{"compound": "Mn2AgAl3", "space_group": "P4/mmm, #123", "system": "-3% axial strain in the [001] direction", "method": "DFT-PBEsol", "electronic density of states near the Fermi level (within about 0.2 eV) [states/eV per atom]": 0.569, "spin polarization P close to the Fermi level [%]": -36.92, "maximum local spin moment [Bohr magnetons]": 1.972, "MAE (positive for easy axis) [meV/atom]": 0.088, "E_MCA/V (easy axis positive) [MJ/m³]": 1.034, "orbital moment of the most magnetic element [Bohr magnetons]": 0.031}
{"compound": "Ni5AgCu4Bi2", "space_group": "Cm, #8", "method": "DFT-HSE06", "theoretical VBM–CBM gap [eV]": 0.00}
{"compound": "NaLiSe", "space_group": "Cmme", "method": "MACE-MPA-0 (machine-learned potential)", "formation energy [eV/atom]": -1.03}
{"compound": "Cd2Pb", "space_group": "Fm-3m, #225", "system": "with the lattice vectors of Mg2Pb", "method": "DFT-PBEsol", "remark": "without LO-TO splitting", "maximum zone-center phonon frequency (no LO-TO splitting) [1/cm]": 107}
{"compound": "Mo3VS2Se6", "space_group": "Pm, #6", "method": "vdW-DF-C09", "electronic density of states near the Fermi level (within about 0.4 eV) [states/eV per atom]": 0.313}
{"compound": "LiCd2GaSe4", "space_group": "I-4, #82", "method": "DFT-PBEsol", "B0 [GPa]": 45}
{"compound": "NiPt3Te4", "space_group": "Fmmm, #69", "system": "(001) in-plane biaxial strain of +1%", "method": "MACE-MPA-0 (machine-learned potential)", "strain-induced change in total energy [meV/atom]": 1.201, "half-trace of the in-plane stress tensor (compression negative) [GPa]": 0.737}
{"compound": "Nb11V", "space_group": "Cmmm, #65", "method": "DFT-HSE06", "electronic density of states near the Fermi level (within about 0.4 eV) [states/eV per atom]": 1.186}
{"compound": "Zr4NiIn", "space_group": "P4/mcc", "system": "at 6 GPa", "method": "DFT-PBEsol", "remark": "doubtful", "real part of the complex refractive index at 589 nm": 2.458}
{"compound": "Fe3GaN", "space_group": "Cmcm, #63", "method": "MACE-MPA-0 (machine-learned potential)", "B0 [GPa]": 148}
{"compound": "BaAg2SiS3Se", "space_group": "P2_1, #4", "method": "DFT-PBEsol", "remark": "doubtful", "mean high-frequency relative permittivity": 7.032, "long-wavelength index of refraction (isotropic average)": 2.652}
{"compound": "Hf5CrMn6", "space_group": "Immm, #71", "method": "MACE-MPA-0 (machine-learned potential)", "B0 [GPa]": 126}
{"compound": "ZrMo2SnTe8", "space_group": "P2/m, #10", "system": "under an applied pressure of 4 GPa", "method": "rev-vdW-DF2", "cell volume per atom [Å^3/atom]": 25.6}
{"compound": "Sc2SiSe", "space_group": "R-3m, #166", "system": "+1.5% axial strain in the [11-20] direction", "method": "DFT-HSE06", "theoretical VBM–CBM gap [eV]": 0.00}
{"compound": "PbRuO3", "space_group": "P2_1/m, #11", "system": "under an applied pressure of 8 GPa", "method": "mBJ", "directionally averaged hole effective mass (harmonic mean) [m_0]": 0.529}
{"compound": "C16H6Cl2N4", "space_group": "P2_1/c, #14", "system": "under an applied pressure of 1.5 GPa", "method": "rVV10", "cell volume per atom [Å^3/atom]": 10.3, "experimental value": "C16H6Cl2N4 (P21/c) at ambient pressure: volume 11.69 Å³/atom (296 K, diffraction)"}